DFT results

When Cs5AgSe3 in P-62m is calculated with PET-OMAD-S+D3(BJ) (machine-learned potential), the volume per atom is 38.9 Å³/atom.

We ran r²SCAN on YSc4AlN6 in C2/m and found that its volume per atom is 11.6 Å³/atom.

We ran r2SCAN+SOC on Th2AsPTe2 in P-4m2 and found that its volume per atom is 27.1 Å³/atom.

When GaAlSbAs in Pm is calculated with PBE, the volume per atom is 26.7 Å³/atom.

We ran MACE-MPA-0 (machine-learned potential) on Li2AgBr3 in C2/m and found that its volume per atom is 22.7 Å³/atom.

When A15 V3Sn in Pm-3n is calculated with AM05, the volume per atom is 14.7 Å³/atom. Experimentally, it has a volume of 15.44 Å³/atom (diffraction).

We ran PBE on AlWRu in P3m1 and found that its volume per atom is 15.0 Å³/atom.

When PbCdS2 in P4/mmm is calculated with r²SCAN, the volume per atom is 23.5 Å³/atom.

When Ga4AlAs5 in Imm2 is calculated with PET-OMat-S (machine-learned potential), the volume per atom is 23.8 Å³/atom.

When SbAs7S12 in Pm is calculated with PET-MAD-S 1.6+D3(BJ) (machine-learned potential), the volume per atom is 22.6 Å³/atom.

When Ti2SiGe in C2/m is calculated with PBE, the volume per atom is 15.5 Å³/atom.

We ran PBE on NaCu4SO3 in P3m1 and found that its volume per atom is 12.9 Å³/atom.

When Tl3SbS4 in I-43m is calculated with PBE, the volume per atom is 30.7 Å³/atom. In the lab, Tl3SbS4 (P1) shows a volume of 27.74 Å³/atom (diffraction).

We ran PBEsol on hafnon (HfSiO4) and found that its volume per atom is 10.7 Å³/atom. Measurements on it find a volume of 10.73 Å³/atom (diffraction).

When InTe in Fm-3m is calculated with PET-MAD-S 1.6 (machine-learned potential), the volume per atom is 30.3 Å³/atom. In the lab, it shows a volume of 29.22 Å³/atom (diffraction).

We ran PBEsol on SrCl2 in P-62m and found that its volume per atom is 24.5 Å³/atom. Measurements on SrCl2 (Fm-3m) find a volume of 28.23 Å³/atom (diffraction).

We ran PET-OMAD-S (machine-learned potential) on CsRbAgBiBr6 in P4mm and found that its volume per atom is 36.1 Å³/atom.

We ran PET-OMat-S (machine-learned potential) on Ag6Pb6Au2BiSb in Amm2 and found that its volume per atom is 25.4 Å³/atom.

When TiGeSi in Fdd2 is calculated with PBEsol, the volume per atom is 14.7 Å³/atom.

When TaSTe in F-43m is calculated with PBE, the volume per atom is 25.1 Å³/atom.

When Sc2PdCdZn2 in Amm2 is calculated with PBEsol, the volume per atom is 17.4 Å³/atom.

When rutile TiO2 in P42/mnm is calculated with MACE-MPA-0+D3(BJ) (machine-learned potential), the volume per atom is 10.5 Å³/atom. When it is measured, the volume is 10.41 Å³/atom (diffraction).

We ran PBEsol+D3(BJ) on LiZnP in F-43m and found that its volume per atom is 14.7 Å³/atom. In the lab, it shows a volume of 16.08 Å³/atom (diffraction).

We ran PBE on ScAlBr5Cl in P1 and found that its volume per atom is 27.3 Å³/atom.